First-principles data

* hexagonal Au9InSn2 [P-6m2, no. 187], -1.5% biaxial strain in the (0001) plane: PBEsol N(E) within ~0.4 eV of EF 0.316 states/eV per atom, avg. in-plane stress (+ = tension) 0.192 GPa
* TlInBiH [P3m1]: rev-vdW-DF2 compression modulus 25 GPa
* orthorhombic zirconium disilicide [Cmcm, no. 63], at 5 GPa: r²SCAN average volume per atom 16.1 Å3/atom; vs measured: ZrSi2 (Cmcm) at ambient pressure: volume = 16.71 Å³/atom (diffraction)
* CuIn3 [Pm-3m]: LDA N(E) within ~0.2 eV of EF 0.432 states/eV per atom, average Fermi velocity 12.97 10⁵ m/s
* tetragonal Bi2OS2 [P4/nmm, no. 129], at 8 GPa: HSE06+D3 computed band gap 1.11 eV; vs measured: Bi2OS2 (P4/nmm): optical gap = 0.99 eV (from a Tauc plot that assumes a direct transition, at an unstated temperature, by diffuse reflectance, on a powder)
* LaAg2SbO2Se2 [P4mm]: PBEsol average volume per atom 18.4 Å3/atom
* monoclinic barium orthosilicate [P21/m, no. 11]: PBEsol average electron effective mass 0.44 mₑ
* LiFeI4 [P2/m], spins alternating (010) planes: r2SCAN+rVV10 volumetric mass density 4.955 g/cm³, mean nearest-neighbour distance 2.777 Å
* triclinic C11H7AuIN [P-1, no. 2], at 8 GPa: r2SCAN+D3(BJ) cell parameter a 4.112 Å, unit-cell edge length b 9.044 Å, lattice parameter c 11.41 Å, volumetric mass density 3.913 g/cm³, mean nearest-neighbour distance 1.239 Å, shortest bond length from H to its first coordination sphere 1.072 Å; vs measured: C11H7AuIN (P-1): a = 4.74, b = 9.804, c = 12.383 Å (single crystal, 296 K, single-crystal X-ray diffraction, on the paper's own axes)
* tetragonal CaNb2In4 [I4/mmm, no. 139]: PBEsol+DMFT computed band gap 0.00 eV
* monoclinic ordered SnS0.25Se0.75 [C2/m, no. 12], -0.8% uniaxial strain along [001]: MS0 computed band gap 0.00 eV; vs measured: unstrained SnS0.25Se0.75 (alloy, Pnma): band gap = 0.99 eV (77 K)
* Al2BNP2 [Cm]: SevenNet-l3i5 (machine-learned potential) (remark: without LO-TO splitting) maximum zone-center phonon frequency (no LO-TO splitting) 831 cm⁻¹
* MnNi5P [P4/mmm]: r²SCAN (remark: doubtful: it includes the strain energy of another functional's geometry) heat of formation -0.35 eV/atom
* Zr2TiPt4Si4 [Immm], -2.4% uniaxial strain along [010]: r²SCAN N(E) within ~0.4 eV of EF 0.329 states/eV per atom, strain energy per atom 7.342 meV atom⁻¹, uniaxial stress σ (positive in tension) -6.100 GPa
* ZrS2 [R-3m]: HSE06+D3(BJ) computed band gap 1.58 eV; vs measured: ZrS2 (P-3m1): band gap = 1.82 eV
* VCrB4 [Pmma]: r²SCAN average volume per atom 7.8 Å3/atom
* tetragonal Co5Al4Ge [P4/mmm, no. 123]: PBEsol+DMFT largest local d moment surviving at long times in the paramagnet 0.288 μB, max. instantaneous d moment 1.341 μB, quasiparticle mass enhancement 1.488
* monoclinic LiSe8 [Cm, no. 8]: r²SCAN mean first-shell distance ⟨R⟩ for the Se site 2.220 Å
* orthorhombic HfSc2Pt2Ag3 [Amm2, no. 38]: r²SCAN N(E) within ~0.2 eV of EF 0.552 states/eV per atom
* Rb2K2ZnP2 [R-3m], +3.6% uniaxial strain along [1-100]: r²SCAN strain energy per atom 3.273 meV atom⁻¹, uniaxial stress σ (positive in tension) 0.813 GPa
* hexagonal CrGe2 [P6222, no. 180]: PET-OMat-S (machine-learned potential) (remark: without LO-TO splitting) maximum zone-center phonon frequency (no LO-TO splitting) 256 cm⁻¹
* TiNiCu2 [P4/nmm]: MACE-MPA-0 (machine-learned potential) second-order elastic constant C44 57.59 GPa, Poisson's ratio (Voigt–Reuss–Hill average) 0.380
* orthorhombic NbCoNi [Cmcm, no. 63]: HISS N(E) within ~0.2 eV of EF 0.371 states/eV per atom, Voigt–Reuss–Hill shear modulus 97.58 GPa, Hill Young's modulus EH 259.1 GPa, Poisson's ratio (Voigt–Reuss–Hill average) 0.327, longitudinal sound speed in the polycrystalline material 6.388 km/s, transverse acoustic velocity vT in polycrystalline form 3.236 km/s
* NpNi2 [Fd-3m]: HISS magnetization M 1.35 μ_B/atom; vs measured: saturation moment per atom = 0.333 μB (cubic Laves phase (MgCu2 type), magnetization)
* rhombohedral lithium bismuthate [R3c, no. 161]: HSE06@PBE computed minimum direct energy gap 1.954 eV; vs measured: LiBiO3 (Pccn): optical gap = 1.7 eV (diffuse reflectance)
* hexagonal Nb2Mn3Pt [P63/mmc, no. 194]: r²SCAN average volume per atom 13.7 Å3/atom
* TcCuF6 [R-3], -0.75% biaxial strain in the (0001) plane: r²SCAN cell parameter a 4.881 Å, lattice parameter c 13.99 Å, volumetric mass density 4.753 g/cm³, mean nearest-neighbour distance 1.929 Å, shortest bond length from F to its first coordination sphere 1.913 Å, maximum distance from F to its first-shell neighbors 2.041 Å
* Fe3Si [Fm-3m]: PBEsol average volume per atom 10.6 Å3/atom; vs measured: volume = 11.24 Å³/atom (diffraction)
* Cr6Al2O [P-3m1]: MACE-MPA-0 (machine-learned potential) (remark: doubtful: it relaxed to a cell whose proportions differ from the given one's by over 8%) compression modulus 77 GPa
* trigonal Rb2MoF6 [P-3m1, no. 164], on the lattice of Cs2MoF6: HSE06 magnetization M 0.22 μ_B/atom
* rhombohedral PbCrF6 [R-3m, no. 166]: HSE06 magnetization M 0.25 μ_B/atom
* BaFeGeO6 [P312]: SevenNet-l3i5 (machine-learned potential) (remark: without LO-TO splitting) maximum zone-center phonon frequency (no LO-TO splitting) 570 cm⁻¹